Simulation summary

Measurements on HgCl2 (Pnma) find a volume of 27.37 Å³/atom (diffraction). We ran PBE on tetragonal mercuric chloride (I-42d) and found that its average volume per atom is 37 Å³ per atom.

We ran r2SCAN on monoclinic titanium niobium molybdenum nitride TiNbMo2N4 (Cm) (at 4.5 gigapascals) and found that its average volume per atom is 10 Å³ per atom.

We ran GFN1-xTB (tight binding) on orthorhombic indium gallium aluminum phosphide InGaAl4P6 (C222) and found that its average volume per atom is 22 Å³ per atom.

When monoclinic ordered Sn0.75Ge0.25O (Cm) is calculated with LDA, the average volume per atom is 16 Å³ per atom.

As measured, CuH (P63mc) has a volume of 8.36 Å³/atom (diffraction). We ran PBEsol on hexagonal copper hydride (P63mc) and found that its average volume per atom is 8 Å³ per atom.

When cubic ordered Ge0.5Si0.5O2 (F-43m) (at 5 gigapascals) is calculated with PBE, the average volume per atom is 19 Å³ per atom.

We ran LDA on AlP (P-6m2) and found that its average volume per atom is 20 Å³ per atom.

We ran PBE on Fe3AuC2 (P6/mmm) and found that its average volume per atom is 10 Å³ per atom.

When hexagonal CsBa2PCl2 (P-6m2) is calculated with LAK, the average volume per atom is 38 Å³ per atom.

When monoclinic Mn3Ga2Al10 intermetallic (Cm) is calculated with PBE, the average volume per atom is 15 Å³ per atom.

We ran r2SCAN on orthorhombic cadmium hafnium oxide Cd2HfO4 (Pbam) and found that its average volume per atom is 13 Å³ per atom.

When orthorhombic PdNiAg2 intermetallic (Pmmm) ((010) biaxial strain, ε = +1.6%) is calculated with EAM (force field), the average volume per atom is 15 Å³ per atom.

When rhombohedral ordered CuSn0.5Ge0.5O3 (R3) is calculated with PET-OMat-S (machine-learned potential), the average volume per atom is 11 Å³ per atom.

We ran GFN1-xTB (tight binding) on orthorhombic ScB7N8 (Amm2) and found that its average volume per atom is 9 Å³ per atom.

We ran PET-OMat-S+D3(BJ) (machine-learned potential) on orthorhombic ordered Hg0.5Cd0.5Se0.25S0.25Te0.5 (Pmm2) ((001) biaxial strain, ε = -1%) and found that its average volume per atom is 31 Å³ per atom.

When monoclinic cobalt nickel fluoride CoNiF4 (P21/c) (under uniaxial strain of -0.75% in the [010] direction) is calculated with PBEsol, the average volume per atom is 11 Å³ per atom.

We ran Stillinger-Weber (force field) on trigonal ordered ZnS0.5Te0.5 (P3m1) (under uniaxial strain of -1.5% in the [1-100] direction) and found that its average volume per atom is 24 Å³ per atom.

We ran PBE on tetragonal barium iron niobate (P4/mmm) ((001) biaxial strain, ε = +3%) (remark: not the ground state) and found that its average volume per atom is 14 Å³ per atom.

We ran PET-OMAD-S+D3(BJ) (machine-learned potential) on monoclinic indium gallium aluminum antimonide In3GaAl2Sb6 (Cm) ((100) biaxial strain, ε = +1.6%) and found that its average volume per atom is 31 Å³ per atom.

We ran PET-OMAD-S (machine-learned potential) on orthorhombic Ag2Nb3S6Te (Amm2) ((001) biaxial strain, ε = +3%) and found that its average volume per atom is 20 Å³ per atom.

In the lab, TiAu (Pm-3m) shows a volume of 17.23 Å³/atom (diffraction). When B2 TiAu (Pm-3m) is calculated with PET-OMat-S (machine-learned potential), the average volume per atom is 17 Å³ per atom.

We ran PET-OMAD-S (machine-learned potential) on rhombohedral ordered K0.5Li0.5BiO3 (R32) (at 6 gigapascals) and found that its average volume per atom is 13 Å³ per atom.

We ran optB88-vdW on cubic lithium rhodium arsenide LiRh2As (Fm-3m) and found that its average volume per atom is 13 Å³ per atom.

Measurements on unstrained Rb2PtI6 (Fm-3m) find a volume of 39.20 Å³/atom (diffraction). When Rb2PtI6 (Fm-3m) (-3% biaxial strain in the (001) plane) is calculated with r2SCAN, the average volume per atom is 40 Å³ per atom.

We ran PBE+D3(BJ) on MoReS2Te2 (P-6m2) (at 4.5 GPa) and found that its average volume per atom is 19 Å³ per atom.

We ran PET-OMAD-S (machine-learned potential) on hexagonal molybdenum aluminum carbide Mo3AlC2 (P63/mmc) ((0001) biaxial strain, ε = +1.2%) and found that its average volume per atom is 12 Å³ per atom.

In the lab, unstrained NaNO2 (Imm2) shows a volume of 13.83 Å³/atom (diffraction). When ferroelectric sodium nitrite (under uniaxial strain of -0.8% in the [001] direction) is calculated with PBEsol, the average volume per atom is 13 Å³ per atom.

We ran PET-OMat-S (machine-learned potential) on rhombohedral titanium nickel silicide TiNiSi4 (R-3m) and found that its average volume per atom is 15 Å³ per atom.

When SnMoSSe3 (P3m1) is calculated with PBE+D3(BJ), the average volume per atom is 21 Å³ per atom.

When SnGe (R-3m) is calculated with revTPSS, the average volume per atom is 29 Å³ per atom.

Experiment gives MnPd (Pm-3m) a volume of 15.63 Å³/atom (diffraction). We ran revPBE on CsCl-type MnPd (remark: not the ground state) and found that its average volume per atom is 16 Å³ per atom.

We ran PBE+D3(BJ) on TaMoS2Te2 (P3m1) and found that its average volume per atom is 21 Å³ per atom.